When LuAuGe in #186 is calculated with DFT-PBEsol, the volume is 19 Å^3/atom. Measurements on it find a volume of 19.68 Å³/atom (diffraction).
When tungsten mononitride in #221 is calculated with DFT (LDA), the volume is 11 Å^3/atom. Measurements on WN (P-6m2) find a volume of 10.23 Å³/atom (diffraction).
We ran GFN1-xTB (tight binding) on GeSi8C in R3m (+1% biaxial strain in the (10-10) plane) and found that its volume is 20 Å^3/atom.
We ran PET-OMAD-S (machine-learned potential) on cadmium diarsenide in #98 and found that its volume is 25 Å^3/atom.
When Ti3Ga5 in #47 is calculated with DFT-PBEsol, the volume is 15 Å^3/atom.
We ran OFR2 on hexagonal lanthana in #164 and found that its volume is 16 Å^3/atom. As measured, La2O3 (Ia-3) has a volume of 18.62 Å³/atom (diffraction).
When BeZn4S2Se3 in #160 is calculated with MACE-MPA-0 (machine-learned potential), the volume is 21 Å^3/atom.
When V4ReMo3 in #69 is calculated with r2SCAN+rVV10, the volume is 14 Å^3/atom.
We ran DFT-PBEsol on ScAlSi in Cmcm and found that its volume is 17 Å^3/atom.
When TiNiPt5 in P4/mmm is calculated with EAM (force field), the volume is 15 Å^3/atom.
We ran DFT (LDA) on zinc blende ZnS and found that its volume is 18 Å^3/atom. Measurements on it find a volume of 19.84 Å³/atom (diffraction).
When Cs2SeI4 in #139 (-3% biaxial strain in the (001) plane) is calculated with DFT (LDA), the volume is 44 Å^3/atom.